Calculated properties

a (100)-oriented NiPdSi2 surface [Pmn21] (film thickness 8.5 Å) was studied in AM05, where its vacuum work function equals 4.6 eV.

zincblende Si0.5Ge0.5 was studied in PET-MAD-S 1.6 (machine-learned potential), where its volume per atom equals 21 Å³ per atom.

a (0001)-oriented Fe3Co2 surface [R-3m] (film thickness 4.1 Å) was studied in DFT-PBE, where its mean distance to the closest neighbouring atom equals 2.304 Å, its extent of the slab's atomic coordinates along the surface normal equals 2.878 Å and its minimum nearest-neighbour distance equals 2.263 Å.

Within DFT-r2SCAN, RuRh [C2] is found to have an electronic density of states near the Fermi level (within about 0.2 eV) of 0.899 states/eV per atom.

Within DFT-PBE, a (110)-oriented MgTiCu2 surface [P4/mmm] (film thickness 4.4 Å) is found to have an electronic density of states near the Fermi level (within about 0.2 eV) of 0.811 states/eV per atom and a maximum atom-resolved spin moment of 0.001 μ_B.

Within DFT-PBE, a (101)-oriented Ni2B surface [I4/mcm] (film thickness 8.1 Å) is found to have a mean distance to the closest neighbouring atom of 2.049 Å, an extent of the slab's atomic coordinates along the surface normal of 6.835 Å and a minimum nearest-neighbour distance of 1.992 Å.

Within r2SCAN+rVV10, a nanosheet of 3R-MoS2 [R3m] (number of layers: 1) is found to have a conduction band minimum below the vacuum level of 4.2 eV. In experiments on MoS2 (P63/mmc), the electron affinity is 4 eV.

Within WC, Ta6CN2 [P-31m] (remark: doubtful: it includes the strain energy of another functional's geometry) is found to have a heat of formation of -0.9 eV atom⁻¹.

Within DFT-HSE06, a neutral Se vacancy (site 2 of 3) in a sheet of ZrSSe (24-atom cell) (remark: doubtful: the k-mesh, or the interpolation on it, may be too coarse) is found to have a computed largest energy gap near the Fermi level of 1.560 eV, a computed energy gap between occupied and unoccupied states of 0.357 eV, a total spin moment per cell of 0.000 μ_B and a maximum atom-resolved spin moment of 0.000 μ_B.

A nanosheet of NbSnSeS3 [Pm] (number of layers: 1) was studied in PBE+D3(BJ), where its DOS at E_F equals 0.442 states/eV per atom.

A substitutional nitrogen impurity at the oxygen site (N_O) (4-fold site) in ordered In0.5Al1.5O3 [R3] (8.33% N-doped) was studied in DFT (LDA), where its total spin moment per cell equals 0.998 μ_B and its maximum atom-resolved spin moment equals 0.484 μ_B.

Within DFT (LDA), the (001) surface of rock-salt ZrN [Fm-3m] (11.4 Å film) is found to have a vacuum work function of 2.5 eV. As measured, ZrN (Fm-3m) has a work function of 3.9 eV.

A nanosheet of ZrTiSeS3O2 was studied in HSEsol, where its computed band gap equals 1.6 eV.

Within DFT-PBEsol, a neutral vacant gallium site (Va_Ga) in GaAlO3 [R32] (40-atom supercell) is found to have a computed largest energy gap near the Fermi level of 3.747 eV and a computed energy gap between occupied and unoccupied states of 0.000 eV. As measured, GaAlO3 (alloy, R-3c) has a band gap of 6.45 eV (film, XPS energy-loss onset).

a (010)-oriented Zr2NbN3 surface [Immm] (film thickness 9.1 Å) was studied in DFT-PBEsol (remark: doubtful), where its electronic density of states near the Fermi level (within about 0.2 eV) equals 0.425 states/eV per atom.

A substitutional tin impurity at the aluminum site (Sn_Al) (site 2 of 2) in defect chalcopyrite CdAl2Te4 [I-4] (substituted fraction x = 1/10) was studied in DFT (LDA) (remark: doubtful: it includes the strain energy of another functional's geometry), where its ΔE_sub equals 1.5 eV.

Within PET-OMat-S (machine-learned potential), AgAl [R-3m] is found to have a volume per atom of 17 Å³ per atom. When it is measured, the volume is 17.18 Å³/atom (diffraction).

a (001)-oriented gamma-LiAlO2 surface (film thickness 9.4 Å) was studied in DFT-PBE, where its ionization energy equals 6.3 eV.

a (001)-oriented marcasite FeTe2 surface [Pnnm] (film thickness 3.9 Å) was studied in DFT-PBE (remark: doubtful), where its surface energy equals 0.7 J m-2.

Within DFT-r2SCAN, a nanosheet of TiOBr [Pmmn] (thickness of 2 layers) is found to have a vacuum work function of 4.9 eV.

Within DFT-PBEsol, RuPd2Bi3 [R-3c] is found to have a computed band gap of 0.0 eV.

A substitutional iron impurity at the cobalt site (Fe_Co) in CoNi2S4 [I41/amd] (substituted fraction x = 1/4) was studied in DFT-PBE (remark: doubtful), where its electronic density of states near the Fermi level (within about 0.4 eV) equals 0.558 states/eV per atom.

Within DFT-PBEsol, Pb4SnSeTe4 [R3m] is found to have a heat of formation of -0.4 eV atom⁻¹.

Within DFT (LDA), Y2ScInN4 [R-3m] is found to have a softest optical mode frequency at q = 0 (negative if unstable) of 96.62 cm⁻¹.